First-principles data

1. ZrBaN2 (I-42d): HSE06 calculated band gap 3.16 eV [measured: ZrBaN2 (P4/nmm): band gap = 1.97 eV (polycrystal, optical absorption edge)]
2. BaSe2S (P-421m), -3% uniaxial strain parallel to [100]: HSE06 lattice constant c 4.379 Å, density 4.869 g/cm³, mean distance to the nearest neighbour 2.494 Å, shortest distance from S to its first shell of neighbours 2.227 Å, longest distance from S to its first shell of neighbours 2.227 Å, mean transverse strain 1.150 %
3. Zr2N (Pnnm): HSE06 density of states within about 0.4 eV of the Fermi level 0.354 states/eV per atom
4. ordered Zn0.5Cd0.5O (P-6m2): PET-OMat-S (machine-learned potential) highest zone-centre vibration of the computed cell 526.0 cm⁻¹
5. TaHfN (Cmmm): HSE06 calculated band gap 0.00 eV
6. SnSi6C (P-42m), +2.4% biaxial strain in the (001) plane: MACE-MPA-0 (machine-learned potential) energy relative to the unstrained cell 6.385 meV/atom, mean in-plane stress, positive in tension 2.277 GPa
7. K2SF6 (Fm-3m): HLE17 (remark: doubtful) hole mass (harmonic mean over directions) 7.553 m_e
8. Sn2ZnLu (P4/nmm): PBEsol calculated band gap 0.00 eV